Computed values

Ba2Fe2OSe2H2 (space group I4/mmm) / CHGNet 0.3.0 (machine-learned potential) (remark: without LO-TO splitting) / highest phonon wavenumber at q = 0 (without LO–TO splitting): 748 cm⁻¹
Pb4CaS5 (space group I4/m, No. 87) / hybrid DFT (HSE06) / formation energy per atom: -0.89 eV per atom
WReS3Se (space group P3m1, No. 156) / r²SCAN+D3(BJ) / atomic volume: 18.6 Å3/atom
RhV (space group Cmmm, No. 65), uniaxially strained by -1.5% along [010] / DFT-PBEsol / atomic volume: 13.1 Å3/atom [lab value: unstrained RhV (P4/mmm): volume = 13.58 Å³/atom (diffraction)]